According to PBE+D3(BJ), monoclinic SnGeSi₂O₈ (No. 5) (uniaxial [100] strain of +0.8%) has a computed lowest direct band-gap energy E_dir of 2.866 eV.
At the revPBE level, CrTiCN (R3m) shows an atomic volume of 9.6 A^3/atom.
At the PBE+U level, cubic Tl₃NiF₆ (No. 225) shows a ΔH_f of -2.09 eV per atom.
At the GW (G0W0@PBE) level, rock-salt PbTe (Fm-3m) (+0.5% uniaxial strain along [001]) shows a computed energy band gap of 1.16 eV. As measured, unstrained PbTe (rock salt, Fm-3m) has a band gap of 0.19 eV (4 K, earlier experiment).
At the optB88-vdW level, hexagonal BeSiAs₂ (No. 187) shows a ΔH_f of 0.48 eV per atom.
At the DFT-PBE level, NbCu (P-6m2) shows an atomic volume of 15.4 A^3/atom.
According to PET-OMat-S (machine-learned potential), tetragonal MnFeNi₄Pt₂ (No. 115) has an incompressibility of 148 GPa.
According to DFT-PBEsol, βII-trilithium vanadate has an atomic volume of 10.5 A^3/atom. Measurements on Li3VO4 (Pmn21) find a volume of 10.65 Å³/atom (diffraction).
At the GW (G0W0@PBE) level, tetragonal zirconium orthogermanate (No. 119) (at 8 GPa) shows a computed energy band gap of 5.27 eV.
According to DFT (r2SCAN), hexagonal Zr₅Sn₃ (No. 193) has an incompressibility of 111 GPa.
According to DFT (LDA), rhombohedral ordered Hg₀.₅Zn₀.₅Te (No. 160) has an atomic volume of 30.3 A^3/atom.
According to rigid-ion Morse (force field), rhombohedral MgZnSn₂O₆ (No. 146) ((0001) biaxial strain, ε = +2%) has an atomic volume of 11.6 A^3/atom.